Computed values

## cubic RuRbCs2Cl6 (Fm-3m)
r2SCAN+rVV10 results
nearest-neighbour bond length d(Ru–Cl): 2.36 Å
nearest-neighbour bond length d(Rb–Cl): 3.02 Å
nearest-neighbour bond length d(Cs–Cl): 3.82 Å

## monoclinic InBa5 (C2/m)
DFT-r2SCAN results
elastic constant C46: -1.9 GPa

## cubic WMgSr2O6
r2SCAN with spin–orbit coupling results
electronic band gap at the r2SCAN+SOC level: 3.29 eV
measured: WMgSr2O6 (I4/m): optical gap 3.6 eV (at room temperature, from the onset of optical absorption)

## triclinic C15H19NO3S (P-1)
r2SCAN+rVV10 results
formation enthalpy: -0.2 eV/atom